Calculated properties

When BaK2S2 (P-3m1) (ε_[11-20] = -0.5%, uniaxial) is calculated with B3PW91, the calculated smallest direct gap is 4.356 eV.
When antifluorite dimagnesium germanide (Fm-3m) is calculated with PBE, the calculated smallest direct gap is 0.959 eV. Measurements on it find a smallest direct gap of 1.6 eV (fluorite, Γ15 to Γ1 transition, from optical spectra).
When PbSrTi2O6 (P4mm) is calculated with PBE+U, the calculated smallest direct gap is 2.662 eV.
When SnGe6SeTe6 (Cm) (ε_[100] = +1.5%, uniaxial) is calculated with PBEsol, the calculated smallest direct gap is 0.442 eV.
When SnC (P63mc) is calculated with GW (G0W0@PBE), the calculated smallest direct gap is 1.288 eV.
We ran HSE06@PBE on BaFCl (P4/nmm) and found that its calculated smallest direct gap is 6.782 eV.
We ran GW (G0W0@PBE) on SnSiC2 (P-4m2) (+3% equibiaxial strain in (110)) and found that its calculated smallest direct gap is 2.423 eV.
We ran LDA on Ge3Si (P-4m2) and found that its calculated smallest direct gap is 0.609 eV.
We ran HSE06@PBE on GaAl2N3 (P3m1) (P3m1-type order, 17% pairs of dissimilar atoms) and found that its calculated smallest direct gap is 4.290 eV. Experiment gives GaAl2N3 (alloy, P63mc) a band gap of 4.87 eV (film, optical transmittance and reflectance).
When Rb3NbO8 (I-42m) is calculated with revTPSS, the calculated smallest direct gap is 3.047 eV.
When CdSnO2 (P4mm) is calculated with LDA, the calculated smallest direct gap is 0.893 eV.
When cesium dichloroiodate (R-3m) is calculated with GW (G0W0@LDA), the calculated smallest direct gap is 4.428 eV.